AgBiPtTe3 (No. 62) by r²SCAN+rVV10 => mean Bader charge (Ag) 0.11 e, mean Bader charge (Bi) 0.71 e, mean Bader charge (Pt) -0.57 e, mean Bader charge (Te) -0.09 e
C7H8O3S (P212121) by r²SCAN+rVV10 => electrons per atom (filled shells, S 3p) 3.8, band centre from the valence band top (filled shells, S 3p) -3.63 eV
Co2PdTe3 (No. 11) by r²SCAN+rVV10 => volume 22.4 Å³/atom
C3H4Cl2N4O4 (Cc) by r²SCAN+rVV10 => volume 11.7 Å³/atom; vs measured: volume 12.22 Å³/atom (150 K, diffraction)